compound	symmetry	case	method	result	observed
rock-salt InAs	-	-4.5% uniaxial strain along [110]	OFR2	cell volume per atom 22.2 Å³/atom	unstrained InAs (F-43m): volume 27.79 Å³/atom (diffraction)
hexagonal WV2B6	No. 191	-	PET-OMAD-S (machine-learned potential)	single-crystal elastic constant C44 195.2 GPa; ν_H 0.232; polycrystalline longitudinal sound velocity 7.951 km/s; polycrystalline transverse sound velocity 4.696 km/s; Debye temperature (elastic) 773.4 K	-
ZrS2	P63mc	-	r2SCAN+D3(BJ)	maximum zone-centre phonon frequency ω_max of the modelled cell 354.2 cm^-1	-
Cu3Sn4	C2/m	+3.38% shear strain between [100] and [010]	LDA	computed electronic band gap 0.00 eV	-